Simulation summary

Ir8Ge in I4/mmm, tetragonal | PET-OMat-S (machine-learned potential) | volume: 14.6 Å³/atom
Co9WTa2 in R3m, rhombohedral, (10-10) plane strained biaxially by +0.5% | MACE-MPA-0 (machine-learned potential) | volume: 12.1 Å³/atom
PtPd2Y3Li3Si3 in Imm2, orthorhombic | GAM | volume: 16.3 Å³/atom
C2MgN2Se2 in P2_1/c, monoclinic | rVV10 | volume: 19.7 Å³/atom
Ag3PdLa4 in Pmm2, orthorhombic, (001) plane strained biaxially by +1.5% | HISS+SOC | volume: 29.0 Å³/atom
Cd2As3I in C2/c, monoclinic, (010) plane strained biaxially by +2% | PET-OMAD-S+D3(BJ) (machine-learned potential) | volume: 25.3 Å³/atom; vs lab value: unstrained Cd2As3I (C2/c): volume = 26.35 Å³/atom (diffraction)
chalcopyrite MgGeAs2, at 0.5 gigapascals | WC | volume: 25.0 Å³/atom
CrMo3 in Fm-3m, at 5 GPa | revTPSS | volume: 14.2 Å³/atom
ordered CdSn0.5Si0.5As2 in I-42m, tetragonal | r2SCAN meta-GGA | volume: 26.1 Å³/atom
W6Ni7 in R-3m, +1% biaxial strain in the (0001) plane | MEAM (force field) | volume: 12.5 Å³/atom
VTi2Si2C5 in P3m1, -1.5% biaxial strain in the (11-20) plane | DFT (PBEsol) | volume: 11.3 Å³/atom
He in Fm-3m, cubic | PET-OMat-S+D3(BJ) (machine-learned potential) | volume: 11.1 Å³/atom
IrTaTi2 in P4/mmm, tetragonal | PET-MAD-S 1.6 (machine-learned potential) | volume: 16.0 Å³/atom
Bi2ScKO6 in R3, rhombohedral, R3 ordering, 100% unlike pairs | DFT (PBEsol) | volume: 14.9 Å³/atom
C4H6Cl10Si4 in P-1, triclinic, at 8 gigapascals | rVV10 | volume: 14.1 Å³/atom; vs lab value: C4H6Cl10Si4 (P-1) at ambient pressure: volume = 18.94 Å³/atom (293 K, diffraction)
Zn3Au2Ni3 in P-4m2, tetragonal, +0.75% [001] uniaxial strain | DFT (PBEsol) | volume: 13.1 Å³/atom